Calculated properties

PBEsol0 gives HfTi2SnS8 (space group P2/m) a theoretical width of the largest electronic gap close to E_F of 1.165 eV and a theoretical E_LUMO − E_HOMO of 1.165 eV.

As measured, undoped InGaO3 (β-Ga2O3 type, C2/m) has a band gap of 3.3 eV (approximate). DD-r²SCANH gives a phosphorus atom occupying an indium lattice site (P_In) in hexagonal InGaO3 (substituted fraction x = 1/8) (remark: doubtful) a theoretical width of the largest electronic gap close to E_F of 2.542 eV.

DFT (r2SCAN) gives N substituting for O (next to 2 Hf and 1 Sn) in HfSnO4 (space group Pmn21) (6.25% N) a theoretical width of the largest electronic gap close to E_F of 1.498 eV and a theoretical E_LUMO − E_HOMO of 1.498 eV.

hybrid DFT (HSE06) predicts that a neutral Cu interstitial in Cd3Zn5S5Se3 (space group Cm) (32-atom cell) has a theoretical width of the largest electronic gap close to E_F of 1.822 eV and a theoretical E_LUMO − E_HOMO of 0.000 eV.

HSEsol predicts that Y3BiO6 (space group R-3) has a theoretical width of the largest electronic gap close to E_F of 3.767 eV and a theoretical E_LUMO − E_HOMO of 3.767 eV.

HISS gives a titanium atom occupying a tin lattice site (Ti_Sn) in ordered Sn0.5Si0.5O2 (space group Cmmm, No. 65) (substituted fraction x = 1/4) a theoretical width of the largest electronic gap close to E_F of 4.834 eV and a theoretical E_LUMO − E_HOMO of 4.834 eV.

BEEF-vdW predicts that a tin atom occupying an arsenic lattice site (Sn_As) (site 3 of 4) in Ga4Al3As4Sb3 (space group P1, No. 1) (substituted fraction x = 1/8) has a theoretical width of the largest electronic gap close to E_F of 0.232 eV and a theoretical E_LUMO − E_HOMO of 0.000 eV.

DFT (PBEsol) gives a neutral nickel-site vacancy (V_Ni) in lithium scandium nickel silicide LiScNiSi (space group F-43m, No. 216) (32-atom simulation cell) a theoretical width of the largest electronic gap close to E_F of 0.378 eV and a theoretical E_LUMO − E_HOMO of 0.378 eV.

hybrid DFT (HSE06) gives a neutral selenium-on-sulfur antisite (Se_S) in PbSn2S2Se (space group P2_1, No. 4) (24-atom simulation cell) a theoretical width of the largest electronic gap close to E_F of 0.373 eV and a theoretical E_LUMO − E_HOMO of 0.373 eV.

DFT (PBEsol) gives a neutral selenium-site vacancy (V_Se) (site 1 of 2) in Cd5Zn5S8Se2 (space group Cm, No. 8) (40-atom simulation cell) a theoretical width of the largest electronic gap close to E_F of 1.458 eV and a theoretical E_LUMO − E_HOMO of 1.458 eV.

hybrid DFT (HSE06) gives a gold atom occupying a magnesium lattice site (Au_Mg) in intermetallic CsRbMg2Bi2 (space group P4mm, No. 99) (substituted fraction x = 1/8) a theoretical width of the largest electronic gap close to E_F of 0.542 eV and a theoretical E_LUMO − E_HOMO of 0.000 eV.

DFT (PBEsol) gives Ge3SSeTe (space group P1) a theoretical width of the largest electronic gap close to E_F of 0.225 eV and a theoretical E_LUMO − E_HOMO of 0.225 eV.

hybrid DFT (HSE06) predicts that Na2CdBr4 (space group Cmmm) has a theoretical width of the largest electronic gap close to E_F of 4.371 eV and a theoretical E_LUMO − E_HOMO of 4.371 eV.

SCAN+rVV10 gives the magnesium manganese oxide MgMn5O8 (space group I-4m2, No. 119) (remark: not the ground state) a theoretical width of the largest electronic gap close to E_F of 0.760 eV and a theoretical E_LUMO − E_HOMO of 0.760 eV.

As measured, undoped KCeSiS4 (P21/m) has an optical gap of 2.68 eV (powder, diffuse reflectance). DFT (PBEsol) predicts that a nitrogen atom occupying a sulfur lattice site (N_S) (site 2 of 3) in KCeSiS4 (space group P2_1/m, No. 11) (12.5% N doping) has a theoretical width of the largest electronic gap close to E_F of 1.136 eV and a theoretical E_LUMO − E_HOMO of 0.019 eV.

DD-RSH-CAM predicts that a chlorine atom occupying a sulfur lattice site (Cl_S) in Cu2GaAlS2Se2 (space group C2, No. 5) (12.5% Cl doping) has a theoretical width of the largest electronic gap close to E_F of 1.216 eV, a theoretical E_LUMO − E_HOMO of 0.875 eV, a net spin magnetic moment per cell of 1 μ_B and a largest on-site spin moment of 0.267 μ_B.